Computed values

With PET-OMat-S (machine-learned potential), we obtain for Hf5Zr3Si8 in C2 a K0 of 145 GPa.

Calculations on Cd6Te4SSe in Cm with Stillinger-Weber (force field) yield a K0 of 46 GPa.

Calculations on monoclinic Ta₅SbAs₃ in Cm, No. 8 with PET-OMAD-S (machine-learned potential) yield a K0 of 121 GPa.

Calculations on monoclinic Ru₂Cu₃Al₅ in C2/m, No. 12 with MACE-MPA-0 (machine-learned potential) yield a K0 of 156 GPa.

Calculations on Li4BaN2 in I41/amd with DFT-PBEsol yield a K0 of 52 GPa.

With DFT-PBE, we obtain for hexagonal HfWN₂ in P6̄m2, No. 187 a K0 of 300 GPa.

With PET-OMat-S (machine-learned potential), we obtain for HfNbCN in P4/mmm a K0 of 264 GPa.

Calculations on tetragonal YTaGa₆ in I4mm, No. 107 with PET-MAD-S 1.6 (machine-learned potential) (remark: doubtful: it relaxed to a cell whose proportions differ from the given one's by over 8%) yield a K0 of 87 GPa.

Calculations on Co2Ni3 in Immm with MEAM (force field) yield a K0 of 201 GPa.

With MACE-MPA-0 (machine-learned potential), we obtain for monoclinic WMoSi₄ in C2/m, No. 12 a K0 of 278 GPa.

Calculations on cubic MgCuCr₄Se₈ in F4̄3m, No. 216 with PET-OMat-S (machine-learned potential) yield a K0 of 68 GPa.

With PET-OMat-S (machine-learned potential), we obtain for hexagonal HfMoFe₄ in P6₃mc, No. 186 a K0 of 135 GPa.

Calculations on CuAu-ordered InGaP2 in P-4m2 with PET-MAD-S 1.6+D3(BJ) (machine-learned potential) yield a K0 of 74 GPa.

With DFT-PBEsol, we obtain for orthorhombic KNaTaNbO₆ in Pmmm, No. 47 a K0 of 199 GPa.

Calculations on cubic perovskite CsHgF₃ in Pm3̄m, No. 221 with DFT-PBE yield a K0 of 49 GPa.

When CoTi (Pm-3m) is measured, the bulk modulus is 154 GPa. With DFT-PBEsol, we obtain for cubic CoTi in Pm3̄m, No. 221 a K0 of 179 GPa.